PrRh6Ge4 [No. 187]
functional: r2SCAN meta-GGA
heat of formation: -0.77 eV/atom

LiLuF4 [I41/a]
functional: r2SCAN0
calculated bandgap: 11.39 eV
experimental value: band gap 10.4 eV (scheelite, single crystal)

6H-Ba3InRu2O9(0001) surface
functional: r2SCAN meta-GGA
E_surf: 0.97 J m-2

Ba11Cd8Bi14 [No. 12]
functional: r2SCAN meta-GGA
bulk elastic modulus: 32 GPa

pyrite-type CdS2
functional: r2SCAN+rVV10
net magnetic moment μ: 0.00 μB/atom

Pr2Co2GaC [No. 71]
functional: r2SCAN meta-GGA
ρ: 7.19 g/cm^3
energy relative to competing phases: 0 meV atom⁻¹
electronic density of states at the Fermi level N(E_F): 0.55 per eV per atom

LaGaSe2 [Pm]
functional: HSE06 hybrid DFT
calculated bandgap: 0.97 eV

Li5NbO5 [No. 12]
functional: r2SCANh
calculated bandgap: 4.47 eV

ordered Cd0.8Zn0.2S [No. 160]
functional: r2SCAN meta-GGA
ρ: 4.64 g/cm^3
energy relative to competing phases: 24 meV atom⁻¹
cohesive energy: 2.86 eV/atom

MnFeGa(102) surface [No. 62]
functional: r2SCAN meta-GGA
E_surf: 1.76 J m-2

gamma-manganese monoselenide
functional: r2SCAN meta-GGA
remark: without scattering by spins
κ_L along a at 300 K (BTE, r2SCAN): 8.87 W/m-K
phonon thermal conductivity along b at 300 K from r²SCAN Boltzmann transport calculations: 8.87 W/m-K
r2SCAN BTE lattice thermal conductivity along c at 300 K: 10.28 W/m-K
isotopically pure average lattice thermal conductivity at 300 K (r2SCAN, BTE): 9.48 W/m-K
lattice thermal conductivity along the most conductive direction at 300 K (BTE, r2SCAN): 10.28 W/m-K

Zr6MnZn5 [P4/mmm], (100) surface
functional: r2SCAN meta-GGA
E_surf: 1.86 J m-2

YFeCo [Imma]
functional: r2SCAN meta-GGA
bulk elastic modulus: 105 GPa

RbOs2O6 β-pyrochlore, wavelength: 633, thickness: 10
functional: DFT (PBEsol)
minimum plasma energy over polarizations: 2.48 eV
E_p,mid/E_p,max of the three principal plasma energies: 1
photon-energy span of the optically clear window above the lowest-lying plasmon mode: 0.10 eV
reflectivity at 633 nm: 89 %
quasi-static Q_LSPR (−ε_1/ε_2) at 633 nm: 7.03
color coordinate L*: 62

WRh3(10-10) surface [No. 194]
functional: r2SCAN meta-GGA
vacuum work function: 4.85 eV

triclinic CuWO4 [P-1]
functional: r2SCAN+U
volume: 11.1 Å3/atom
experimental value: volume 11.10 Å³/atom (diffraction)

Tl2SiSe3 [No. 2]
functional: r2SCAN+rVV10
bulk elastic modulus: 22 GPa

ZrTi2PdO [No. 63]
functional: r2SCAN meta-GGA
volume: 14.7 Å3/atom

ordered InTe0.5S2.5 [No. 1]
functional: r2SCAN+rVV10
bulk elastic modulus: 22 GPa

MgV2O6 (magnesium metavanadate) [No. 2]
functional: r2SCAN meta-GGA
bulk elastic modulus: 90 GPa

Ca3Pb2O7 [No. 36]
functional: HSE06, on the structure from r2SCANh
ε_∞ (HSE06): 4.32

Cu2BeSnSe4 [I-4], temperature: 300, grain: 20, mass of: Be, mass: 65.0
functional: Boltzmann equation in r2SCAN+rVV10, with Be's mass set to 65
Tr(κ_ph)/3 at T = 300 K from the phonon Boltzmann equation at the r2SCAN level, with one atomic species assigned a different mass: 6.27 W/m-K
lattice thermal conductivity along the most conductive direction at 300 K (BTE, r2SCAN, atomic mass of one element changed): 6.30 W/m-K
r2SCAN BTE phonon thermal conductivity κ_ph in the direction of poorest heat conduction at 300 K, with one element assigned a different mass: 6.21 W/m-K
κ_L,max/κ_L,min at 300 K (r²SCAN, BTE, mass of one element modified): 1.01
mean phonon thermal conductivity of the isotopically pure crystal at 300 K from the Boltzmann transport equation in r2SCAN, with the mass of one element altered: 6.33 W/m-K
average phonon linewidth-to-frequency ratio at 300 K from the r2SCAN Boltzmann transport equation with the mass of one element modified: 2.02 %

Hf5Al2C3 [R-3m]
functional: DFT (PBEsol)
ρ: 10.53 g/cm^3
energy relative to competing phases: 3 meV atom⁻¹
electronic density of states at the Fermi level N(E_F): 0.26 per eV per atom

Tl2TiO3 [No. 62]
functional: HSE06 hybrid DFT
κ_L along a at 300 K (HSE06, BTE): 0.73 W/m-K
κ_L along b at 300 K (BTE, HSE06): 1.47 W/m-K
phonon thermal conductivity along c at 300 K from Boltzmann transport calculations with the HSE06 hybrid functional: 0.77 W/m-K
thermal-conductivity-weighted median phonon mean free path at 300 K from HSE06 BTE calculations: 2.6 nm
isotopically pure mean κ_L at 300 K (HSE06, BTE): 0.99 W/m-K
Γ_4ph/Γ_total of heat-carrying modes (300 K, BTE, HSE06): 22.1 %